Computed values

When B1 sodium fluoride (under +4.5% shear between [001] and [110]) is calculated with PBE, the average distance from each atom to its closest neighbor is 2.358 angstrom, the min. Na–1NN distance is 2.358 angstrom and the maximum first-shell bond length around sodium is 2.359 angstrom.

When Ge2Al2Se5 [P-3m1] is calculated with rVV10, the calculated density is 4.789 g/cm³, the average distance from each atom to its closest neighbor is 2.689 angstrom, the lattice parameter a is 3.858 angstrom, the cell parameter along the c axis is 15.98 angstrom and the average first-shell bond length around the Se site is 2.751 angstrom.

When Li₂SrTa₂O₇ [I4/mmm] (uniaxial [001] strain of +3%) is calculated with PBE, the average transverse strain is -0.426 %.

When Fe₉Ga₂Al [I4/mmm] is calculated with WC, the N(E) within ~0.4 eV of E_F is 0.942 states/eV per atom, the near-E_F spin polarization is -37.27 % and the maximum spin magnetic moment on a single atom is 2.436 μ_B.

When CdZn5S6 [P3m1] is calculated with GLLB-SC, the m_e* is 0.20 mₑ.

We ran CHGNet 0.3.0+D3(BJ) (machine-learned potential) on Li₂TaPO₆ [R3] and found that its lowest optical-branch frequency at the BZ center (negative for an imaginary mode) is 151.9 cm⁻¹.

When RbBr [Pm-3m] (+2% biaxial strain in the (001) plane) is calculated with LDA, the average volume per atom is 32 Å^3/atom. Experiment gives unstrained RbBr (Fm-3m) a volume of 40.65 Å³/atom (diffraction).

We ran PET-OMat-S (machine-learned potential) on RhPt₂Ni [P3m1] and found that its lowest optical-branch frequency at the BZ center (negative for an imaginary mode) is 36.22 cm⁻¹.

When ordered Sc₀.₅Al₀.₅N [P4/mmm] is calculated with PET-OMat-S (machine-learned potential), the average volume per atom is 10 Å^3/atom.

We ran revTPSS on cubic lead hafnate [Pm3̄m] (Pm-3m starting model) and found that its theoretical E_g^dir is 2.427 eV. Experimentally, PbHfO3 (perovskite, Pbam) has a band gap of 3.4 eV (optical measurement).

When a sheet of PTeAsSe2 is calculated with revPBE+D3(BJ) (remark: doubtful), the EA is 4.5 eV.

We ran PBE on gamma-Nb₄N₃ ((110) in-plane biaxial strain of -0.75%) and found that its average volume per atom is 12 Å^3/atom.

When ordered Hf₀.₅Zr₀.₅N [C2/m] (uniaxial [001] strain of -3%) is calculated with PBE, the maximum first-shell bond length around nitrogen is 2.305 angstrom and the average transverse strain is 0.682 %.

When WMo3N4 [Fmm2] (+1.6% uniaxial strain along [010]) is calculated with PBEsol, the lattice parameter a is 5.654 angstrom, the b-axis lattice constant is 5.784 angstrom, the cell parameter along the c axis is 9.837 angstrom, the calculated density is 10.90 g/cm³, the average distance from each atom to its closest neighbor is 2.157 angstrom and the min. Mo–1NN distance is 2.157 angstrom.

We ran PBE on w-BN [P63mc] (-1.5% biaxial strain in the (0001) plane) and found that its E_strain is 9.408 meV atom⁻¹ and its mean in-plane stress σ_∥ (positive = tensile) is -16.88 GPa.

When indium phosphide [Pa3̄] is calculated with CHGNet 0.3.0 (machine-learned potential), the average volume per atom is 24 Å^3/atom. When InP (F-43m) is measured, the volume is 25.41 Å³/atom (diffraction).